Task: estimate the r2SCAN result for a (100) slab of Al3PAs2 (I-4m2) (4.0 Å film).
Answer: calculated band gap 2.27 eV

Q: What does LDA give for YAu4Sn (P4/mmm)?
A: The calculated band gap is 0.00 eV.

Task: estimate the HSE06 result for WSe3O12 (R-3).
Answer: calculated band gap 2.49 eV

Q: What does HSE06 give for a sheet of TiMnS4 (P2/m) (1 layer)?
A: The calculated band gap is 0.27 eV.

Q: What does r2SCAN give for La3Pd2Sn4 (C2/m)?
A: The calculated band gap is 0.00 eV.

Task: estimate the HSE06 result for a (11-20) slab of KRhF6 (R-3m) (3.8 Å film).
Answer: calculated band gap 1.99 eV

Task: estimate the r2SCAN result for a (100) film of Mg2Ru2Sn (about 10 Å thick (on the ordered crystal's own axes), with Cd for the outermost Mg).
Answer: calculated band gap 0.00 eV

Q: What does N12 give for a (101) film of Fe2Co2Pd (about 11 Å thick (on the ordered crystal's own axes))?
A: The calculated band gap is 0.00 eV.

Q: What does r2SCAN give for a (10-10) slab of alpha-nickel sulphide (11.8 Å film)?
A: The calculated band gap is 0.00 eV.
As measured, bulk NiS (hexagonal NiAs-type, low-temperature phase, P63/mmc) has a band gap of 0.15 eV (single crystal, optical reflectivity).

Task: estimate the r2SCAN+rVV10+SOC result for a sheet of ScSe5 (Cmcm) (2 layers).
Answer: calculated band gap 0.00 eV

Task: estimate the PBEsol result for a (110) slab of In3As2Sb (Cmc2_1) (4.3 Å film).
Answer: calculated band gap 1.68 eV

Task: estimate the HSEsol result for Tl2PbI4 (C2/m).
Answer: calculated band gap 2.62 eV